Q: What does HSEsol give for NaAgC2 (space group P4/mmm)?
A: The formation enthalpy is 0.5 eV per atom.

Task: estimate the GGA-PBE result for YbOBr (space group #129).
Answer: formation enthalpy -2.4 eV per atom

Q: What does r²SCAN give for ordered Cs0.75K0.25Pb (space group #118)?
A: The calculated density is 5.07 g cm⁻³, the decomposition energy ΔE_d (compound minus competing phases) is 94 meV atom⁻¹ and the atomization energy per atom is 2.07 eV per atom.

Q: What does HSE give for AuAlO2 (space group I-4m2)?
A: The formation enthalpy is -1.8 eV per atom.

Q: What does r²SCAN give for GePN3 (space group P21)?
A: The shear modulus μ is 95 GPa and the modulus of elasticity is 225 GPa.

Q: What does GGA-PBE give for Eu2MgZn (space group Fm-3m)?
A: The maximum magnetic moment on an individual atom is 6.88 Bohr magnetons, the saturation magnetization is 0.00 T, the absolute spin polarisation at the Fermi level is 0.0 % and the ferromagnetic stabilization energy relative to the lowest competing magnetic order is -38 meV per magnetic atom.

Task: estimate the r²SCAN result for Li3(CN2)(N3) (space group #2).
Answer: net magnetic moment μ 0.0 μB/atom

Q: What does r2SCAN+U give for Na-ordered P2-NaCo2O4 (space group #59)?
A: The formation enthalpy is -1.3 eV per atom.

Task: estimate the r²SCAN result for Ba2InRuO6 (space group Fm-3m).
Answer: V/N 14 Å³/atom
Measurements on Ba2InRuO6 (P-3m1) find a volume of 14.34 Å³/atom (diffraction).

Q: What does r2SCAN+rVV10 give for KCaAs (space group P63/mmc)?
A: The formation enthalpy is -1.0 eV per atom.

Q: What does r2SCAN+U fit to orders give for MgNi2Co2O5 (space group R-3m)?
A: The width of the magnon spectrum from mapping the energies of magnetic orders onto a spin model is 121 meV, the θ_CW (fit to energies of magnetic configurations) is -131 K and the magnon velocity v_m by energy-mapping analysis is 15.2 km/s.

Task: estimate the r²SCAN result for K4NiGe4 (space group #82).
Answer: formation enthalpy -0.2 eV per atom

Task: estimate the HSE result for Rb2CdF4 (space group #139).
Answer: calculated bandgap energy 5.9 eV

Task: estimate the r²SCAN result for LiTl3F6 (space group #166).
Answer: V/N 16 Å³/atom

Q: What does r²SCAN give for Ba2Nb5O9 (space group #123)?
A: The net magnetic moment μ is 0.0 μB/atom.

Task: estimate the HSE result for PbBiO2Cl (space group #107).
Answer: calculated minimum vertical gap between the valence and conduction bands 2.85 eV
As measured, PbBiO2Cl (alloy, I4/mmm) has a band gap of 2.55 eV (optical absorption edge).

Task: estimate the PBEsol+U+V (U and V by linear response) result for TiOF (space group #31) (element: Ti).
Answer: PBEsol+U+V band gap 3.83 eV

Task: estimate the r²SCAN result for LiCdTl (space group #107).
Answer: calculated density 8.23 g cm⁻³, decomposition energy ΔE_d (compound minus competing phases) 67 meV atom⁻¹, atomization energy per atom 1.70 eV per atom and DOS at E_F 0.33 per eV per atom

Task: estimate the r2SCAN+rVV10 result for TlCuHfTe3 (space group #65).
Answer: shear modulus μ 16 GPa and modulus of elasticity 43 GPa

Task: estimate the HSEsol result for CsCd4P3 (space group #123).
Answer: calculated bandgap energy 1.1 eV

Task: estimate the r²SCAN result for LiMgBO3 (space group C2/c).
Answer: V/N 9 Å³/atom

Task: estimate the r2SCAN+U result for K3Ti2V2F13 (space group #139).
Answer: maximum magnetic moment on an individual atom 2.23 Bohr magnetons, saturation magnetization 0.00 T and ferromagnetic stabilization energy relative to the lowest competing magnetic order -23 meV per magnetic atom

Task: estimate the r2SCAN+rVV10 result for Ba6Pb2O (space group #128).
Answer: formation enthalpy -1.1 eV per atom

Task: estimate the r2SCAN+rVV10 result for RbTlPbTe3 (space group #63).
Answer: calculated bandgap energy 0.2 eV